DFT results

PtTe2Br6 [P-1] by rev-vdW-DF2 => E_form -0.29 eV/atom
indium selenobromide [P3m1] by r2SCAN+rVV10 => E_form -0.79 eV/atom
intermetallic Hf6PbSn [Pm-3] by DFT (r2SCAN) => E_form -0.15 eV/atom
Na2PtO2 (sodium platinum oxide) [Immm] by r2SCAN+rVV10 => E_form -1.26 eV/atom
Ti2WS8 (titanium tungsten sulfide) [Pm] by r2SCAN+rVV10 => E_form -1.06 eV/atom
Th3P4-type La3S4 by r2SCAN+rVV10 => E_form -2.50 eV/atom [lab value: formation enthalpy = -401 kcal/mol (298 K)]
sodium metaantimonite [Cc] by DFT (r2SCAN) => E_form -1.58 eV/atom
Ga2UO6 [P-31m] by DFT (r2SCAN) => E_form -2.56 eV/atom
Rb2Ge2Se5 [Cmcm] by r2SCAN+rVV10 => E_form -0.79 eV/atom
Rb2CuRhBr6 (rubidium copper rhodium bromide) [R-3] by r2SCAN+rVV10 => E_form -1.08 eV/atom
Sr3Sn2GeTe6 [Pm] by rev-vdW-DF2 => E_form -0.98 eV/atom
TaTe4 [P4/mcc] by r2SCAN+rVV10 => E_form -0.28 eV/atom
Ba7TiSn6O21 [R-3] by hybrid DFT (HSE06) => E_form -2.39 eV/atom
titanium orthosilicate [I-4] by DFT (r2SCAN) => E_form -3.09 eV/atom
Pd2Se2S [Cmc21] by r2SCAN+rVV10 => E_form -0.24 eV/atom
RbY(TeO3)2 [P21/c] by DFT (r2SCAN) => E_form -2.01 eV/atom
intermetallic YZn12 [I4/mmm] by r2SCAN+rVV10 => E_form -0.22 eV/atom
NaRe3O9 [P-3m1] by DFT (r2SCAN) => E_form -1.82 eV/atom
Th2Bi [I4/mmm] by DFT (r2SCAN) => E_form -0.50 eV/atom
dirubidium tungstate [C2/m] by DFT (r2SCAN) => E_form -2.36 eV/atom
NaNiSb2 (sodium nickel antimonide) [P-3m1] by DFT (r2SCAN) => E_form -0.34 eV/atom
KZr2(AsO4)3 [R-3c] by r2SCAN+rVV10 => E_form -2.31 eV/atom
Hf5SiBi3 [P63/mcm] by r2SCAN+rVV10 => E_form -0.36 eV/atom
ScMgGe (scandium magnesium germanide) [Pnma] by DFT (r2SCAN) => E_form -0.61 eV/atom
Sr2PH [Fm-3m] by r2SCAN+rVV10 => E_form -0.94 eV/atom
intermetallic La2YbTh2 [R-3m] by DFT (r2SCAN) => E_form 0.02 eV/atom
TaNCl [P21/m] by r2SCAN+rVV10 => E_form -1.44 eV/atom
PbGeTeO6 [P312] by hybrid DFT (HSE06) => E_form -1.30 eV/atom
KCuO [Cmcm] by rev-vdW-DF2 => E_form -1.06 eV/atom
zinc(II) chloride [I4/mcm] by rev-vdW-DF2 => E_form -1.23 eV/atom [lab value: ZnCl2 (Pna21): formation enthalpy = -1.434 eV per atom (at 298 K)]
La3H7 (lanthanum hydride) [P-3m1] by r2SCAN+rVV10 => E_form -0.74 eV/atom
AcZnPO [P4/nmm] by DFT (r2SCAN) => E_form -2.06 eV/atom